Calculated properties

Q: What does DFT-r2SCAN give for Sr3TaAs3O (space group Pnma)?
A: The density ρ is 5.07 g/cm³, the E_compound − E_competing phases is -94 meV/atom and the energy of cohesion is 4.80 eV per atom.

Task: estimate the r2SCAN+rVV10 result for zinc-blende CdS (space group F-43m).
Answer: density ρ 4.79 g/cm³ and energy of cohesion 2.99 eV per atom
Experiment gives CdS (F-43m) a density of 4.82 g/cm³ (cubic). Experiment gives CdS (phase not stated) a cohesive energy of 2.78 eV per atom (atomization energy per formula unit).

Q: What does DFT-HSE06 give for S4SiZn2 (space group I-42m, No. 121)?
A: The ω of the strongest Raman line (ω > 50 cm⁻¹, HSE06) is 221 cm^-1, the dS/dΩ of the strongest Raman line with ω > 50 cm⁻¹ (HSE06) is 332.4 10⁻⁹ per cm and steradian, the HSE06 Raman efficiency summed over all non-longitudinal modes above 50 cm⁻¹ is 593.9 10⁻⁹ per cm and steradian, the fraction of the total integrated Raman intensity in the strongest peak (HSE06) is 56 % and the frequency of the highest optical mode at Γ calculated with the HSE06 hybrid functional, neglecting LO–TO splitting is 538 cm^-1.

Task: estimate the DFT-r2SCAN result for Ga2SnTa5 (space group Fmmm, No. 69).
Answer: shear modulus 88 GPa and elastic modulus 228 GPa

Task: estimate the r2SCAN+U result for monoclinic MnMoO6Sr2.
Answer: highest magnetic moment on any atom 4.16 μB, magnetisation μ_0M 0.00 T and min(E_non-FM) − E_FM -14 meV per magnetic atom
Experimentally, it has an ordered moment of 4.17 μB (for Mn, 1.8 K, neutron powder diffraction).

Q: What does HSE06 with spin-orbit coupling give for K2SiAs2 (space group Ibam)?
A: The computed band gap is 1.72 eV.

Task: estimate the DFT-HSE06 result for ordered Mg0.5Cd0.5Se (space group Pna2_1, No. 33) (temperature: 300).
Answer: lattice thermal conductivity along the c axis at 300 K (BTE, HSE06) 5.74 W/(m·K)

Task: estimate the r2SCAN+rVV10 result for a (001)-oriented surface of AlSb3Sr3 (space group Cmce, No. 64).
Answer: surface energy γ 0.46 J/m²